Calculated properties

Q: What does PBEsol give for monoclinic Co<sub>2</sub>Fe<sub>4</sub>Ni<sub>3</sub> (C2/m)?
A: The mean density of states in a window of roughly ±0.2 eV centred on E<sub>F</sub> is 1.015 states/eV per atom, the spin polarization P close to the Fermi level is -50.28 % and the maximum spin magnetic moment on a single atom is 2.471 μB.

Task: estimate the LDA result for gray As (uniaxial strain ∥ [1-100]: -1%).
Answer: cell volume per atom 20.4 A^3/atom
As measured, unstrained As (R-3m) has a volume of 21.30 Å³/atom (4 K, diffraction).

Task: estimate the r2SCAN result for cubic NaBaCoH<sub>6</sub> (F-43m) ([110]–[001] shear strain: +3.38%).
Answer: theoretical energy band gap 2.42 eV

Task: estimate the r2SCAN result for Zr2Ru6C (Fm-3m) (on the lattice of Ti2Ru6C).
Answer: mean density of states in a window of roughly ±0.2 eV centred on E<sub>F</sub> 0.683 states/eV per atom